r2SCAN meta-GGA run on MgHfAs₂ (space group R3̄m, #166) finished: absorption cross section per unit volume of a small sphere in water from 400 to 700 nm = 15 μm²/μm³, absorption cross section per unit volume of a small sphere in water from 700 to 1350 nm = 1.8 μm²/μm³
r2SCAN meta-GGA run on CaZr2N3 (space group Immm) finished: Bader volume averaged over Ca sites = 13.6 Å3, Bader volume averaged over Zr sites = 12.3 Å3, Bader volume averaged over N sites = 16.2 Å3
r2SCAN+rVV10 run on PbPdPaSe3 (space group P21/m) finished: energy above the convex hull = 74 meV atom⁻¹, cohesive energy E_c = 4.76 eV atom⁻¹, calculated density = 8.29 g cm⁻³, DFT+SOC formation energy = -0.971 eV atom⁻¹
r2SCAN+rVV10 run on C22H28F2O9 (space group C2) finished: stiffness matrix element C11 = 22.0 GPa, stiffness matrix element C12 = 10.2 GPa, stiffness matrix element C13 = 14.0 GPa, stiffness matrix element C22 = 16.0 GPa, stiffness matrix element C23 = 12.1 GPa, stiffness matrix element C33 = 28.5 GPa
r2SCAN+rVV10 run on TeS₂ (space group C2, #5) finished: volume per atom = 27 Å3/atom
r2SCAN meta-GGA run on La3Ni3In8 (space group C2/m) finished: imaginary dielectric function ε_2 (interband only) at 0.5 eV = 79, imaginary dielectric function ε_2 (interband only) at 0.75 eV = 44, imaginary dielectric function ε_2 (interband only) at 1 eV = 34, imaginary dielectric function ε_2 (interband only) at 1.25 eV = 32, imaginary dielectric function ε_2 (interband only) at 1.5 eV = 28, imaginary dielectric function ε_2 (interband only) at 2 eV = 22
r2SCAN+rVV10 run on C₃H₇CdCl₂NO₂ (space group Pna2₁, #33) finished: volume per atom = 11 Å3/atom [expt.: volume = 11.19 Å³/atom (293 K, diffraction)]
r2SCAN+rVV10 run on RbNaCuBr₄ (space group P1̄, #2) finished: energy offset ΔE to the next same-spin valence band = 0.00 eV
r2SCAN meta-GGA run on EuNiGe3 (space group I4mm) finished: net spin moment = 0.0 μB per atom [expt.: saturation moment per atom = 1.4 μB (BaNiSn3-type tetragonal, single crystal, in a saturating field, 1.8 K, single-crystal magnetisation)]
r2SCAN meta-GGA run on KLi₂Cu₃As₂ (space group R3̄m, #166) finished: in-plane (ab) hole effective mass = 0.28 m₀, m*_h,∥c = 1.2 m₀
r2SCAN meta-GGA run on SrCu₄Zn₈ (space group I4/mmm, #139) finished: Cu 3d electron count per atom (filled states) = 9.8, Cu 3d-band center vs. E_F (occupied states) = -3.35 eV, Zn 3d electron count per atom (filled states) = 10, Zn 3d-band center vs. E_F (occupied states) = -7.61 eV
r2SCAN meta-GGA run on CeRh₂B₂C (space group I4/mmm, #139) finished: ΔH_f = -0.7 eV atom⁻¹
r2SCAN+U run on In₂CrF₅ (space group P1̄, #2) finished: B_0 = 13 GPa
r2SCAN meta-GGA run on CoGaSe₃ (space group Pnma, #62) finished: Bader volume averaged over Co sites = 10.7 Å3, Bader volume averaged over Ga sites = 14.6 Å3, Bader volume averaged over Se sites = 28.4 Å3
r2SCAN meta-GGA run on VRh₅Ir₆ (space group Immm, #71) finished: nearest-neighbour Rh–Ir distance = 2.63 Å, nearest-neighbour V–Rh distance = 2.66 Å, shortest Rh–Rh distance = 2.67 Å, nearest-neighbour V–Ir distance = 2.67 Å
r2SCAN meta-GGA run on LiNb₃O₈ (space group Cmcm, #63) finished: electron effective mass m_e* along the a direction = 0.61 m₀, effective electron mass in the c direction = 0.94 m₀